crystal  space group  case  functional  computed bandgap energy [eV]  expt.
D019 Fe₃Ge  P6₃/mmc  -  DFT (r2SCAN)  0.00  -
orthorhombic GeAsSe  Pnna  -  DD-r²SCANH with spin-orbit coupling  2.38  -
orthorhombic TiGe  Pnma  NSP calculation  DFT (r2SCAN)  0.00  -
Zn5Te4Se  I-4  -  DFT (r2SCAN)  1.75  -
orthorhombic Ba₂BiInSe₅  Cmc2₁  -  hybrid DFT (HSE06)  1.81  optical gap = 1.4 eV (powder, 298 K, diffuse reflectance)
rhombohedral LiAg₆F₁₂  R3̄  -  hybrid DFT (HSE06)  0.00  -
monoclinic PbZrO₄  P2/c  -  an optimally tuned hybrid with spin-orbit coupling  3.60  -
trigonal Mg₂CdO₃  P3̄m1  -  DD-r²SCANH with spin-orbit coupling  4.91  -
cubic MnPtZn₂  Fm3̄m  -  DFT (r2SCAN)  0.00  -
MgTe  F-43m  -  DD-RSH-CAM with spin-orbit coupling  3.70  band gap = 3.6 eV
monoclinic GeMoO₄  C2/m  -  hybrid DFT (HSE06)  1.33  -
monoclinic RbCuZrTe₃  P2₁/m  -  DFT (r2SCAN)  0.22  -
rhombohedral ordered Mg₀.₈Hg₀.₂S  R3m  -  hybrid DFT (HSE06)  2.28  -
triclinic Na₄WO₅  P1̄  -  TASK  4.43  -
orthorhombic SrGa₂Se₂S₂  Cccm  -  hybrid DFT (HSE06)  3.23  -
rhombohedral Ti₈O₁₃  R3̄  -  r²SCAN+rVV10  0.19  -
monoclinic FeRh₂Se₄  C2/m  -  hybrid DFT (HSE06)  0.60  -
Mg6SiO8  Fm-3m  -  hybrid DFT (HSE06)  6.84  -
cubic CaGeF₆  Fm3̄m  -  DFT (r2SCAN)  7.31  -
tetragonal MgAl₂Te₄  I4̄  start: r²SCAN  GW (G0W0@r²SCAN)  3.54  -
tetragonal Mg₂SnGeN₄  I4̄2m  -  hybrid DFT (HSE06)  2.54  -
rhombohedral Ag₃SnTe₃  R3̄  -  hybrid DFT (HSE06)  0.99  -
orthorhombic CdBe₂Se₃  Cmc2₁  -  hybrid DFT (HSE06)  3.43  -
tetragonal GdScGe  I4/mmm  -  DFT (r2SCAN)  0.00  -